{"compound": "MgAu4Al3", "space_group": "I4/mmm", "method": "DFT-r2SCAN", "energy of formation [eV/atom]": -0.4}
{"compound": "Zr2Rh2Cu2InAl", "space_group": "P-4m2", "method": "DFT-r2SCAN", "energy of formation [eV/atom]": -0.6}
{"compound": "Y4Rh2CuGa", "space_group": "P4/mmm", "method": "DFT-r2SCAN", "energy of formation [eV/atom]": -0.6}
{"compound": "KNp4O12", "space_group": "Im-3m", "method": "DFT-r2SCAN", "energy of formation [eV/atom]": -3.0}
{"compound": "Ti2Co2BiSb", "space_group": "Pm", "method": "DFT-r2SCAN", "energy of formation [eV/atom]": -0.5}
{"compound": "C13H18N8", "space_group": "P-1", "method": "r2SCAN+rVV10", "energy of formation [eV/atom]": -0.1}
{"compound": "Na2Ni2PaS4", "space_group": "C2/m", "method": "DFT-r2SCAN", "energy of formation [eV/atom]": -1.3}
{"compound": "Cu4Zn3Al2", "space_group": "P-3m1", "method": "DFT-r2SCAN", "energy of formation [eV/atom]": -0.1}
{"compound": "Zr2Mo4Zn3C3", "space_group": "C2/c", "method": "DFT-r2SCAN", "energy of formation [eV/atom]": -0.4}
{"compound": "La2Ir5Ge4", "space_group": "Fmmm", "method": "DFT-r2SCAN", "energy of formation [eV/atom]": -0.7}
{"compound": "FeGeIrO6", "space_group": "P-31c", "method": "r2SCAN+U", "energy of formation [eV/atom]": -1.4}
{"compound": "C34H26Co2N8O10", "space_group": "P-1", "method": "r2SCAN+rVV10", "energy of formation [eV/atom]": -0.3}
{"compound": "SrMg5Au2", "space_group": "Immm", "method": "DFT-r2SCAN", "energy of formation [eV/atom]": -0.5}
{"compound": "NaBrO2·3H2O", "space_group": "P-1", "method": "r2SCAN+rVV10", "energy of formation [eV/atom]": -1.0}
{"compound": "YMg11Ag", "space_group": "C2/m", "method": "DFT-r2SCAN", "energy of formation [eV/atom]": -0.1}
{"compound": "K2MgNp2Se6", "space_group": "C2/m", "method": "r2SCAN+rVV10", "energy of formation [eV/atom]": -1.6}
{"compound": "Sr2BiNbO6", "space_group": "P4mm", "method": "DFT-r2SCAN", "energy of formation [eV/atom]": -2.6}
{"compound": "KYSnSe4", "space_group": "P21", "method": "r2SCAN+rVV10", "energy of formation [eV/atom]": -1.3}
{"compound": "VRh4Zn2In", "space_group": "P4/mmm", "method": "DFT-r2SCAN", "energy of formation [eV/atom]": -0.5}
{"compound": "CuIn3Sn", "space_group": "C2/m", "method": "DFT-r2SCAN", "energy of formation [eV/atom]": 0.0}
{"compound": "Zr3Al2", "space_group": "P42/mnm", "method": "DFT-r2SCAN", "energy of formation [eV/atom]": -0.4, "observed": "formation enthalpy = -245 kJ/mol (tetragonal Al2Zr3 type (tP20), 298 K, solution calorimetry in liquid Al)"}
{"compound": "LiUAsN", "space_group": "P4/nmm", "method": "DFT-r2SCAN", "energy of formation [eV/atom]": -1.3}
{"compound": "Pd9InAl2", "space_group": "P4/mmm", "method": "DFT-r2SCAN", "energy of formation [eV/atom]": -0.6}
{"compound": "KTlBa2I6", "space_group": "R3", "method": "r2SCAN+rVV10", "energy of formation [eV/atom]": -1.7}
{"compound": "Ba3Ag4Au4", "space_group": "Immm", "method": "DFT-r2SCAN", "energy of formation [eV/atom]": -0.5}
{"compound": "Y5Zn", "space_group": "C2/m", "method": "DFT-r2SCAN", "energy of formation [eV/atom]": -0.1}
{"compound": "CaMg30HfO32", "space_group": "P4/mmm", "method": "DFT-r2SCAN", "energy of formation [eV/atom]": -2.9}
{"compound": "SrNiPdGa2", "space_group": "I-4m2", "method": "DFT-r2SCAN", "energy of formation [eV/atom]": -0.5}
{"compound": "K5CmO5", "space_group": "C2/m", "method": "DFT-r2SCAN", "energy of formation [eV/atom]": -1.8}
{"compound": "SrIn2CrBr6", "space_group": "P-1", "method": "r2SCAN+U+rVV10", "energy of formation [eV/atom]": -1.2}
{"compound": "C7H6HgI2N2", "space_group": "P21/c", "method": "r2SCAN+rVV10", "energy of formation [eV/atom]": -0.1}
{"compound": "C12H7CuN6O2", "space_group": "P21", "method": "r2SCAN+rVV10", "energy of formation [eV/atom]": 0.0}